Within HSE06 hybrid DFT, W incorporated on the Sc sublattice (W_Sc) in Sc2NO (No. 166) (1 in 26) is found to have an energy of substitution of 4.57 eV.

Within PET-MAD-S 1.6 (machine-learned potential), TiSiC2 (No. 26) is found to have a minimum optical phonon frequency ω_min at the Γ point (imaginary modes negative) of 168.2 cm⁻¹.

YbNi2Si2 (No. 139) was studied in r2SCAN meta-GGA, where its lattice constant a equals 3.917 Å, its c-axis lattice parameter equals 9.557 Å, its density ρ equals 7.851 g/cm^3, its average nearest-neighbour interatomic distance equals 2.430 Å and its shortest interatomic distance d_min equals 2.281 Å.

A neutral W antisite on the Mo site (W_Mo) in a sheet of WMo2O8 (33-atom cell) was studied in AM05, where its electronic density of states near the Fermi level (within about 0.4 eV) equals 0.275 states/eV per atom.

The (001) surface plane of Pd2Au2Ag3 (No. 12) (12.5 Å film) was studied in PET-OMAD-S (machine-learned potential), where its surface energy per unit area equals 1.29 J/m^2.

The (11-20) surface of Ti4C3Bi (R-3m) (7.9 Å film) was studied in DFT-LDA (remark: doubtful: it includes the strain energy of another functional's geometry), where its surface energy per unit area equals 2.57 J/m^2.

A neutral K vacancy in K2Pd3Se4 (Fddd) (36-atom cell) was studied in r2SCAN meta-GGA, where its average outward movement of the atoms coordinating the defect site equals -0.025 Å and its largest atomic shift in the host crystal equals 0.348 Å.

The (110) surface of Ca5Ag (P4/mmm) (10.6 Å film) was studied in r2SCAN meta-GGA, where its WF equals 2.80 eV.

The (100) surface plane of Ti2C (No. 62) (14.9 Å film) was studied in BEEF-vdW, where its WF equals 2.94 eV.

Within r2SCAN meta-GGA, the (010) surface plane of In5P2As2Sb (No. 8) (6.5 Å film) is found to have a surface energy per unit area of 0.61 J/m^2.

The (100) surface of Ca2PdH4 (I4/mmm) (3.5 Å film) was studied in DFT (PBEsol), where its surface energy per unit area equals 0.72 J/m^2.

The (100) surface plane of LaIr2Al2 (No. 129) (12.8 Å film) was studied in r2SCAN meta-GGA, where its average nearest-neighbour interatomic distance equals 2.598 Å, its vertical distance between the film's topmost and bottommost nuclei equals 11.16 Å and its shortest interatomic distance d_min equals 2.405 Å.

MgHgZn2Te4 (No. 121) was studied in PBE0, where its calculated band gap equals 2.35 eV.

TlCdSbCl6 (No. 149) was studied in HSEsol, where its calculated lowest direct bandgap equals 3.836 eV.

Within HSE06 hybrid DFT, Cd incorporated on the Si sublattice (Cd_Si) (site 3 of 3) in 6H-SiC (1 in 24) (remark: doubtful) is found to have a calculated maximum bandgap in the neighbourhood of the Fermi energy of 1.167 eV, a net μ_spin per cell of 0.500 μB and a maximum site-projected spin moment of 0.087 μB. As measured, undoped SiC (6H, P63mc) has a band gap of 3.0 eV (UV-Vis-NIR transmission).

Within SCAN+rVV10, the (001) surface plane of Sc2MoO6 (No. 136) (4.6 Å film) is found to have an ionization energy of 4.68 eV.

YSc3Al2N6 (No. 6) was studied in PET-MAD-S 1.6 (machine-learned potential), where its compression modulus equals 142 GPa.

Within r2SCAN+rVV10, the (100) surface plane of Tl2MnSiSe4 (No. 121) (4.0 Å film) (remark: not the ground state; doubtful: it includes the strain energy of another functional's geometry) is found to have a surface energy per unit area of 0.36 J/m^2.

Within r2SCAN meta-GGA, the (001) surface plane of BaIn4Ge2 (No. 136) (8.9 Å film) (remark: doubtful) is found to have an electronic density of states near the Fermi level (within about 0.2 eV) of 0.471 states/eV per atom.

Within SevenNet-0 (machine-learned potential), Co substituting for Sn in rock-salt SnSe (Fm-3m) (1 in 16) is found to have an energy of substitution of 1.41 eV.

In substituting for Ge in V7Ge (Pm-3) (1 in 4) was studied in MS0 (remark: doubtful: it includes the strain energy of another functional's geometry), where its energy of substitution equals 1.96 eV.

Within DFT-LDA, the (101) surface plane of BaMg (No. 123) (12.1 Å film) is found to have an electronic density of states near the Fermi level (within about 0.2 eV) of 0.857 states/eV per atom.

A neutral Ge monovacancy (V_Ge) (site 3 of 10) in SnGe5 (No. 156) (48-atom cell) was studied in DFT (PBEsol) (remark: doubtful: the moment doesn't fit the electron count, so bands are partly filled on this k-mesh), where its net μ_spin per cell equals 0.641 μB and its maximum site-projected spin moment equals 0.027 μB.

The (100) surface plane of Mg2Ir2Si (No. 127) (6.1 Å film) was studied in r2SCAN+SOC, where its WF equals 3.89 eV.